DFT results

ordered Sc₀.₁₂₅Ga₀.₇₅Al₀.₁₂₅N (space group P4̄2m) was studied in DFT (PBEsol), where its volume per atom equals 11.6 Å³ per atom.
Cu3PSe4 (space group P-43m) was studied in PET-OMAD-S (machine-learned potential), where its volume per atom equals 20.0 Å³ per atom. Experimentally, Cu3PSe4 (Pmn21) has a volume of 20.39 Å³/atom (diffraction).
NaPSe₂ (space group R3m) was studied in WC, where its volume per atom equals 21.4 Å³ per atom.
ordered BaSe₀.₇₅Te₀.₂₅ (space group Pmmm) was studied in DFT (PBEsol), where its volume per atom equals 36.8 Å³ per atom.
Within HISS, PtCu (space group Pm3̄m) is found to have a volume per atom of 13.4 Å³ per atom.
V₆PtMg (space group Pm3̄) was studied in r²SCAN+D3(BJ), where its volume per atom equals 13.7 Å³ per atom.
PbZn₄SSe₄ (space group I4̄m2) was studied in r²SCAN+rVV10, where its volume per atom equals 24.4 Å³ per atom.
Within DFT (PBEsol), B₃P₂Sb (space group Imm2) is found to have a volume per atom of 13.4 Å³ per atom.
Within r²SCAN+SOC, HfPt₂ (space group I4/mmm) is found to have a volume per atom of 17.1 Å³ per atom.
Within HSE12s, TaCuGaAl (space group Pmmm) is found to have a volume per atom of 14.7 Å³ per atom.
BaMgAsH (space group P3m1) was studied in optB88-vdW, where its volume per atom equals 22.8 Å³ per atom.
Li₂Ba₂ZrS₅ (space group C2/m) (+0.5% equibiaxial strain in (001)) was studied in PET-MAD-S 1.6 (machine-learned potential), where its volume per atom equals 23.7 Å³ per atom.
CN (space group Pnnm) (-0.5% equibiaxial strain in (010)) was studied in DFT (PBEsol), where its volume per atom equals 6.1 Å³ per atom.
PtCu₅ (space group P2/m) was studied in r2SCAN meta-GGA, where its volume per atom equals 12.2 Å³ per atom.
Nb₃Mo₄ (space group R3m) was studied in MACE-MPA-0 (machine-learned potential), where its volume per atom equals 16.7 Å³ per atom.
Within HSE06 hybrid DFT, Ti₅S₄ (space group I4/m) is found to have a volume per atom of 16.1 Å³ per atom.
SrAu (space group R3̄m) was studied in r²SCAN+SOC, where its volume per atom equals 36.0 Å³ per atom. Measurements on SrAu (P21/m) find a volume of 29.10 Å³/atom (diffraction).
Within r2SCAN meta-GGA, Hf₂ZrIn₉ (space group Fmmm) is found to have a volume per atom of 22.2 Å³ per atom.
Within AM05, Mn₃Si (space group Pm3̄n) is found to have a volume per atom of 10.5 Å³ per atom. In experiments on Mn3Si (Fm-3m), the volume is 11.67 Å³/atom (diffraction).
Within EAM (force field), PtAu₃ (space group P4/mmm) is found to have a volume per atom of 16.5 Å³ per atom.
LaAgAl₆ (space group P4/mmm) was studied in r²SCAN-L, where its volume per atom equals 20.2 Å³ per atom.
Within rigid-ion Morse (force field), ScZnAlO4 (space group R3m) (-3.6% uniaxial strain along [0001]) is found to have a volume per atom of 10.5 Å³ per atom.
ordered SnS₁.₅Te₀.₂₅Se₀.₂₅ (space group Cm) was studied in rVV10, where its volume per atom equals 25.8 Å³ per atom.
Within r2SCAN meta-GGA, ordered Mg₀.₅Cd₀.₅Se₀.₅S₀.₅ (space group P1) is found to have a volume per atom of 25.0 Å³ per atom.
BaIn₂ (space group Imma) (+0.75% equibiaxial strain in (001)) was studied in r2SCAN meta-GGA, where its volume per atom equals 32.9 Å³ per atom.
Within DFT (PBEsol), BePbSb2 (space group I-42d) (+1% biaxial strain in the (100) plane) is found to have a volume per atom of 28.9 Å³ per atom.
BaCaAu2AsP (space group C2/m) was studied in HSE06 hybrid DFT, where its volume per atom equals 24.0 Å³ per atom.
NbRuMo₄ (space group P3m1) was studied in optB86b-vdW, where its volume per atom equals 15.6 Å³ per atom.
Within DFT-LDA, CsK₂Ag₃Sb₂ (space group R3̄m) is found to have a volume per atom of 29.4 Å³ per atom.
Within HSE06 hybrid DFT, VPbO₂ (space group R3̄m) (under uniaxial strain of +3% in the [11̄00] direction) is found to have a volume per atom of 14.4 Å³ per atom.
SrZn₂GaSi (space group I4mm) (under uniaxial strain of +2.4% in the [100] direction) was studied in DFT (PBEsol), where its volume per atom equals 19.2 Å³ per atom.
AgGaSnO4 (space group I-4) was studied in rVV10, where its volume per atom equals 16.8 Å³ per atom.